r²SCAN+rVV10 run on ordered Mg0.8Hg0.2Te [P63mc] finished: magnetic moment = 0.00 μB/atom
Boltzmann equation in r²SCAN run on TcAlGe [P4/mmm], temperature: 300 (remark: without scattering by electrons; metallic, and in good metals electrons carry most of the heat; the lattice part leaves out scattering by electrons, so may be too high) finished: mean lattice thermal conductivity in r2SCAN at 300 K = 12.8 W/(m K), lattice thermal conductivity in its worst direction at 300 K by the Boltzmann equation in r2SCAN = 9.41 W/(m K), ratio of the best direction's lattice thermal conductivity to the worst's at 300 K by the Boltzmann equation in r2SCAN = 1.54
an optimally tuned hybrid with spin-orbit coupling run on Ba2Sc2O5 [Pbam] finished: theoretical band gap = 4.87 eV
r²SCAN run on C15 YCo2, (1 1 1) surface finished: surface energy = 1.37 J/m2
r²SCAN run on LiRu2Ir2Pd [P4/mmm] finished: shear modulus = 98 GPa, Young's modulus = 234 GPa
r²SCAN run on Zn3BeSi2O8 [R3], (10-11) surface finished: surface energy = 1.30 J/m2
r²SCAN run on Sr3Ca2Ge2N6 [C2/m] finished: volume = 16.4 Å³/atom
r²SCAN run on ordered Mg0.5Zn0.5O [P3m1] finished: density = 4.28 g/cm³, energy above competing phases = 56 meV/atom, cohesive energy = 4.46 eV/atom
r²SCAN run on CoOs2As4P2 [P-1] finished: volume = 15.7 Å³/atom
r²SCAN run on KPdF5 [P212121], (0 1 1) surface finished: surface energy = 0.25 J/m2
perturbation theory (r²SCAN) run on CdTe3 [Cc], temperature: 600, bands: hse06, carriers: holes, doping: 19 finished: electronic permittivity, as AMSET was given it = 20.7
r²SCAN run on Ti3CrC4 [P63/mmc] finished: volume = 9.6 Å³/atom
r²SCAN+U run on Cu3CdFeGaTa2O12 [P-1] finished: formation energy = -1.95 eV/atom
r²SCAN+U run on FeO [Ama2] finished: largest atomic moment = 3.45 μB, magnetisation = 0.00 T, lead of parallel spins over the best other order = -32 meV per magnetic atom [experimental value: FeO (Fm-3m): ordered moment = 4.03 μB (for Fe, for the composition Fe₀.₉₉O, at 8 K, by neutron diffraction, on a powder)]
r²SCAN run on CaZn2OS2 [P3m1] finished: formation energy = -1.70 eV/atom
r²SCAN run on Na2BaO [P4/nmm] finished: volume = 29.2 Å³/atom
r²SCAN run on Hf3B2C2 [R-3m] finished: shear modulus = 211 GPa, Young's modulus = 492 GPa
r²SCAN run on Fe8Co7Cu [Pm-3m], (1 0 0) surface finished: surface energy = 2.71 J/m2
r²SCAN run on Ru4Si3 [Pnma] finished: density = 9.13 g/cm³, energy above competing phases = 11 meV/atom, cohesive energy = 6.15 eV/atom, states at Fermi level = 0.39 per eV per atom
r²SCAN run on Na2Ni2Co3AlO12 [P31m] finished: density = 4.58 g/cm³, energy above competing phases = 96 meV/atom, cohesive energy = 4.63 eV/atom
r²SCAN run on ScAs [P63/mmc] finished: density = 4.71 g/cm³, cohesive energy = 4.96 eV/atom, states at Fermi level = 0.117 per eV per atom [experimental value: ScAs (Fm-3m): cohesive energy = 945 kJ/mol (heats of formation)]
r²SCAN+rVV10 run on In2S3 [R-3m] finished: magnetic moment = 0.00 μB/atom
GGA-PBEsol run on TiNiSb2 [P-3m1], (20-21) surface, treated as non-magnetic finished: surface energy = 1.05 J/m2
r²SCAN run on Sc3HfN4 [P63/mmc] finished: formation energy = -2.11 eV/atom
r²SCAN+U run on Bi5V3O15 [P1] finished: theoretical least direct gap = 2.83 eV
G0W0 from r²SCAN (with r²SCAN's spin-orbit coupling added) run on CaTeO3 [Pnma] finished: theoretical least direct gap by G0W0 with spin-orbit coupling = 5.67 eV, theoretical excess of the least direct gap over the band gap by G0W0 with spin-orbit coupling = 0.09 eV
r²SCAN run on MgPdCl4 [P-1] finished: magnetic moment = 0.00 μB/atom
GGA-PBEsol run on YAuH2 [P4/nmm] finished: formation energy = -0.63 eV/atom
r²SCAN run on YRhO3 [Pnma] finished: magnetic moment = 0.00 μB/atom
r²SCAN run on ZnBe2O3 [Cmc21], temperature: 300 finished: lattice thermal conductivity along c at 300 K by the Boltzmann equation in r2SCAN = 34.16 W/(m K)
r²SCAN+rVV10 run on InAs, (1 1 0) surface finished: surface energy = 0.69 J/m2 [experimental value: surface energy = 0.43 J/m² (single crystal, (110) face, indentation)]
Boltzmann equation in PET-MAD, on a structure that the potential relaxed and DFT didn't run on LiBe2AlS4 [I-4], temperature: 300, grain: 20 finished: mean lattice thermal conductivity in grains of 20 nm at 300 K by the Boltzmann equation in a learned potential = 7.26 W/(m K)